| formula | symmetry | system | functional | remark | result | observed |
|---|---|---|---|---|---|---|
| 4H-silicon carbide | - | (0001) plane strained biaxially by +0.75% | DFT-LDA | - | volume 10.4 Å³ per atom | unstrained SiC (R3m): volume = 10.35 Å³/atom (diffraction) |
| SnGeSb4Te8 | - | sheet, +2% biaxial strain in its plane | DFT-LDA | - | hole mass (harmonic mean over directions) 0.375 m_e; energy relative to the unstrained cell 6.269 meV/atom; mean in-plane stress, positive in tension 2.147 N/m | - |
| monoclinic Zr$_{4}$Hf$_{3}$N$_{7}$ | C2/m | (001)-plane biaxial strain: +3%, cell clamped out of plane | r²SCAN+rVV10 | - | density of states within about 0.4 eV of the Fermi level 0.302 states/eV per atom | - |
| tetragonal RuFe$_{2}$Pt | P4/mmm | - | RPBE | not the ground state | calculated band gap 0.00 eV | - |
| hexagonal SbAgSn$_{2}$Bi$_{2}$ | P$\bar{6}$m2 | - | SCAN | - | calculated band gap 0.00 eV | - |
| Pt (platinum) | - | - | DFT (PBE) | - | elastic constant C44 65.51 GPa; Poisson's ratio (Hill average) 0.396; longitudinal speed of sound in a polycrystal 3.954 km/s; transverse speed of sound in a polycrystal 1.639 km/s; elastic Debye temperature 220.9 K | C44 = 76 GPa (fcc), Poisson's ratio = 0.397, longitudinal speed of sound = 3900 m/s (298 K), transverse speed of sound = 1730 m/s (293 K), Debye temperature = 240 K (low-temperature value) |
| zinc-blende mercury selenide | F$\bar{4}$3m | - | DFT (PBEsol) | - | shear modulus (Hill average) 14.45 GPa; Young's modulus (Hill average) 39.64 GPa; elastic constant C11 61.46 GPa; elastic constant C12 46.43 GPa; elastic constant C44 22.35 GPa; Poisson's ratio (Hill average) 0.372 | shear modulus = 14.8 GPa (isotropic average of measured elastic constants), C11 = 69 GPa (0 K, 10 MHz ultrasonic pulse-echo), C12 = 43.07 GPa (300 K, 10 MHz ultrasonic pulse-echo), C44 = 22 GPa (at 300 K, by pulse-echo sound-velocity measurements), Poisson's ratio = 0.361 (isotropic average of measured elastic constants) |
| trigonal YScInN$_{3}$ | P3m1 | (10$\bar{1}$0)-plane biaxial strain: +1.6%, cell clamped out of plane | DFT (PBEsol) | - | static dielectric constant 55.0 | - |
| cubic BaB$_{6}$ (barium hexaboride) | Pm$\bar{3}$m | (110) plane strained biaxially by -3.6% | PBE+D3(BJ) | - | volume 10.4 Å³ per atom | unstrained BaB6 (Pm-3m): volume = 11.11 Å³/atom (diffraction) |
| A15 V3Si | Pm-3n | - | DFT (PBE) | - | density of states within about 0.2 eV of the Fermi level 1.532 states/eV per atom | - |
| Ge | Ia-3 | - | PET-OMat-S (machine-learned potential) | - | bulk modulus 54 GPa | Ge (Fd-3m): bulk modulus = 77 GPa (298 K) |
| monoclinic ordered Bi$_{2}$Se$_{1.5}$Te$_{1.5}$ | Pm | (001) plane strained biaxially by +1.5% | PBE+D3 | - | calculated smallest direct gap 0.639 eV | - |
| hexagonal Ta$_{3}$HfC$_{2}$ | P6$_{3}$/mmc | - | MACE-MPA-0 (machine-learned potential) | - | formation energy -0.48 eV per atom | - |
| monoclinic PbSn$_{3}$O$_{4}$ | Cm | - | rev-vdW-DF2 | - | volume 18.2 Å³ per atom | - |
| Hf6Co16Si7 | Fm-3m | - | DFT (PBE) | - | volume 12.5 Å³ per atom | - |
| SnGeBi$_{4}$Te$_{8}$ | - | nanosheet, +2% in-plane uniaxial strain perpendicular to the shortest lattice vector | DFT-LDA | doubtful | electron affinity 5.22 eV | - |